| formula | symmetry | theory | volume [Å³ per atom] | expt. |
|---|---|---|---|---|
| NiSiW | Pnma | r²SCAN | 12.5 | - |
| CoH<sub>3</sub>Sr | Pm-3m | r²SCAN | 10.1 | - |
| Ga<sub>2</sub>Mg<sub>5</sub> | Ibam | PBE | 20.7 | volume = 20.68 Å³/atom (diffraction) |
| MgTe2 | Pnnm | PBE | 31.0 | MgTe2 (Pa-3): volume = 28.89 Å³/atom (diffraction) |
| ThTiCl8 | C2 | r²SCAN+rVV10 | 28.2 | - |
| zinc-blende ClNa | - | PBE | 30.6 | ClNa (Fm-3m): volume = 21.99 Å³/atom (293 K, diffraction) |
| O<sub>3</sub>Sb<sub>2</sub> | Iba2 | r²SCAN+D4 | 16.6 | O3Sb2 (Fd-3m): volume = 17.34 Å³/atom (diffraction) |
| MgMn<sub>2</sub>O<sub>6</sub>Pd | Cmmm | r²SCAN+U | 10.2 | - |